Q: What does DFT-HSE06 give for KCdP (P6$_{3}$/mmc, hexagonal)?
A: The volume is 28.2 Å³ per atom.

Task: estimate the TM result for MgSnF$_{6}$ (Fm$\bar{3}$m, cubic).
Answer: volume 15.4 Å³ per atom

Q: What does PET-MAD-S 1.6 (machine-learned potential) give for Pd$_{2}$B (Pnnm, orthorhombic)?
A: The volume is 12.7 Å³ per atom.
When it is measured, the volume is 12.47 Å³/atom (diffraction).

Q: What does HISS give for TiV$_{2}$Ru (F$\bar{4}$3m, cubic) (P = 6 GPa)?
A: The volume is 13.2 Å³ per atom.

Q: What does BLYP give for MgPbZnSe$_{3}$ (P3m1, trigonal)?
A: The volume is 31.5 Å³ per atom.

Task: estimate the MS-PBEl result for Hf$_{2}$Pd$_{3}$Pt$_{3}$ (Fmmm, orthorhombic).
Answer: volume 15.6 Å³ per atom

Task: estimate the rVV10 result for TlSiTe$_{3}$ (C2/m, monoclinic).
Answer: volume 33.3 Å³ per atom

Task: estimate the DFT-r2SCAN result for VAu$_{4}$ (C2/m, monoclinic).
Answer: volume 17.0 Å³ per atom